r²SCAN+D3(BJ) gives Hf₂Au₃ (P4/nmm) a volume of 18.4 Å³ per atom.
PBEsol gives Cu₅Al₂ (R3̄m) a volume of 12.4 Å³ per atom.
PBEsol gives CaHfNi2 (P4/mmm) a volume of 17.5 Å³ per atom.
PET-OMat-S (machine-learned potential) predicts that RbVCl₆ (C2/m) (remark: doubtful: it relaxed to a cell whose proportions differ from the given one's by over 8%) has a volume of 32.2 Å³ per atom.
r2SCAN gives YScSb₂ (P3̄m1) a volume of 28.3 Å³ per atom.
PET-OMAD-S (machine-learned potential) predicts that Ir₃PtB₈ (Fmm2) has a volume of 9.5 Å³ per atom.
r2SCAN gives Mn₅FeCo₄ (P4/mmm) (remark: doubtful) a volume of 11.6 Å³ per atom.
r²SCAN+D3(BJ) predicts that CaMgSbI (R-3m) has a volume of 33.0 Å³ per atom.
MACE-MPA-0 (machine-learned potential) gives BaMgSi (Pnma) a volume of 28.1 Å³ per atom. Measurements on BaMgSi (P4/nmm) find a volume of 27.88 Å³/atom (diffraction).
LDA gives NbCl₃Br (C2/m) a volume of 22.4 Å³ per atom.
r2SCAN predicts that Cd₂OS (Cm) has a volume of 20.1 Å³ per atom.
Stillinger-Weber (force field) predicts that Zn₄SeSTe₂ (I4̄) has a volume of 24.9 Å³ per atom.
rev-vdW-DF2 gives TlAsS₂ (P1̄) a volume of 26.0 Å³ per atom. In the lab, TlAsS2 (P21/c) shows a volume of 25.61 Å³/atom (diffraction).
PBEsol gives MgHoSn (I4/mmm) a volume of 25.3 Å³ per atom.
r2SCAN predicts that Ir₃Zn₇ (C2/m) has a volume of 13.6 Å³ per atom.
HSE06 predicts that TaNi₂Al₂Ge (I4/mmm) has a volume of 13.3 Å³ per atom.
r2SCAN gives SrHg₂InBi (C2/m) a volume of 29.5 Å³ per atom.
MACE-MPA-0 (machine-learned potential) predicts that SrCa4Au2 (P21/m) has a volume of 32.9 Å³ per atom.
r2SCAN gives HfPt₂Si₂ (I4/mmm) a volume of 15.9 Å³ per atom.
PBEsol gives Zr₄Pd₂BiSb₅ (I4̄2m) a volume of 22.1 Å³ per atom.
r²SCAN+D3(BJ) predicts that HfTeHI (R3m) has a volume of 22.6 Å³ per atom.
r2SCAN predicts that Cs2VF2Br4 (I4/mmm) has a volume of 33.2 Å³ per atom.
PBEsol gives RbLiSnBr₆ (P312) a volume of 34.8 Å³ per atom.
PET-OMAD-S (machine-learned potential) gives Sn₂GeTeSe₃ (Cm) a volume of 26.1 Å³ per atom.
PBEsol gives SrEuCa₁₂ (R3̄) a volume of 40.8 Å³ per atom.
MACE-MPA-0 (machine-learned potential) gives Ti₄Nb₄Mo₄CoCu₃ (P4̄3m) a volume of 15.4 Å³ per atom.
PBEsol gives Rb₂NaIrCl₆ (P3̄m1) a volume of 28.3 Å³ per atom.
MACE-MPA-0 (machine-learned potential) predicts that YCuSnS3 (Ama2) has a volume of 22.3 Å³ per atom.
r2SCAN gives CuNiAl₃ (Cmcm) a volume of 13.1 Å³ per atom.
HSE06 gives ThCu₂P₂ (P3̄m1) a volume of 18.2 Å³ per atom. As measured, it has a volume of 18.18 Å³/atom (diffraction).
PBEsol predicts that Ga₂Al₂Te₅Se (P1) has a volume of 29.7 Å³ per atom.
PBEsol predicts that Cu4Ag3In3Sn2 (Cm) has a volume of 19.3 Å³ per atom.